First-principles data

[DFT (PBEsol)] tetragonal YZr2Rh [P4mm, No. 99]: theoretical band gap = 0.00 eV
[r2SCAN meta-GGA] Zr2NbC2N [I4/mmm]: energy of formation = -1.14 eV per atom
[HSE06+D3(BJ)] beta-V2O5, +2.4% biaxial strain in the (001) plane, other dimensions held (remark: without LO-TO splitting): top optical phonon = 1152 cm⁻¹ [experimental value: unstrained V2O5 (P21/m): highest zone-centre phonon = 1017 cm⁻¹ (powder, Raman spectroscopy)]
[r2SCAN meta-GGA] tetragonal PtAu4 [I4/m, No. 87], -0.75% biaxial strain in the (100) plane: lattice constant c = 4.075 Å, density = 19.24 g/cm³, mean distance to the nearest neighbour = 2.860 Å, shortest distance from Pt to its first shell of neighbours = 2.864 Å, longest distance from Pt to its first shell of neighbours = 2.893 Å, strain normal to the (100) plane = 1.228 %